Simulation summary

α-GeTe in R3m, at 3 GPa by PBEsol0 (remark: doubtful: the k-points may have missed a band edge, or a crossing of bands) -> theoretical band gap 1.10 eV; vs experimental value: GeTe (R3m) at ambient pressure: optical gap 0.5 eV
hexagonal InS in P63/mmc by rev-vdW-DF2 -> volume 26.8 Å³/atom; vs experimental value: InS (Pnnm): volume 23.29 Å³/atom (diffraction)
rhombohedral N5Nb2Ti3 in R-3m, at 6 GPa by DFT-PBE -> density of states within about 0.2 eV of the Fermi level 0.423 states/eV per atom
MgCdS2 in P3m1, -3% uniaxial strain along [11-20] by CHGNet 0.3.0 (machine-learned potential) -> volume 24.6 Å³/atom
cubic S2V in Pa-3, (001) biaxial strain, ε = +2% by DFT-PBE (remark: doubtful) -> density of states within about 0.4 eV of the Fermi level 0.927 states/eV per atom, spin polarisation near the Fermi level 53.13 %
tetragonal O4TaY in P-4m2 by DFT-r2SCAN -> theoretical smallest direct gap 3.315 eV; vs experimental value: O4TaY (C2/c): band gap 5.0 eV (transmittance)
CoAs6Te2 in P-62m by DFT-r2SCAN -> energy of formation 0.37 eV/atom
hexagonal MoS4Ti in P-6m2 by PBE+D3(BJ) -> energy of formation -1.13 eV/atom